In experiments on V2O5 (Pmmn), the optical gap is 2.31 eV (powder, diffuse reflectance). r2SCAN50 predicts that V2O5 (vanadium(V) oxide) (Fdd2) has a calculated maximum bandgap in the neighbourhood of the Fermi energy of 8.034 eV and a calculated electronic gap between occupied and empty levels of 8.034 eV. DFT-PBEsol gives the BaP2SrZn(010) surface (Cmc21) (8.3 Å film) an E_vac − E_VBM of 2.3 eV.